First-principles data

SrCrO₂ (space group P4/mmm)
functional: DFT-r2SCAN
enthalpy of formation: -2.52 eV per atom

YbOCl (space group P213)
functional: the Hubbard-I limit (on PBEsol, with multiplets scaled to measurement)
ECT (VB → 4f): 3.8 eV
Hubbard-I lanthanide valency: 3

Hg₄SiO₄ (space group I4₁/a)
functional: DFT-r2SCAN
ρ: 8.31 g/cc
decomposition energy (negative if stable): 84 meV/atom
E_coh: 3.12 eV per atom

Li5Co2F12 (space group P312)
functional: r2SCAN+U
computed band gap Eg: 1.78 eV